Crystal	Symmetry	measured	Functional	Volume [Å³ per atom]
Hf4Si3AsTe4	Pmm2	-	r2SCAN	23.4
Sc<sub>2</sub>ZrN<sub>3</sub>	Immm	-	r2SCAN+rVV10	11.5
Li<sub>2</sub>SnSe<sub>2</sub>Cl<sub>2</sub>	R-3m	-	r2SCAN	25.8
AlHf<sub>3</sub>S<sub>6</sub>	C2/m	-	r2SCAN+rVV10	19.5
HgIn<sub>2</sub>Se<sub>4</sub>	I-42m	HgIn2Se4 (I-4): volume = 28.00 Å³/atom (diffraction)	r2SCAN	29.1
SrAg<sub>2</sub>Sn<sub>2</sub>	I4/mmm	volume = 25.58 Å³/atom (diffraction)	r2SCAN	25.7
ScZrTc<sub>3</sub>Ru	P6<sub>3</sub>mc	-	r2SCAN	16.7
InSb<sub>3</sub>O<sub>6</sub>	P2<sub>1</sub>/c	-	r2SCAN+rVV10	15.8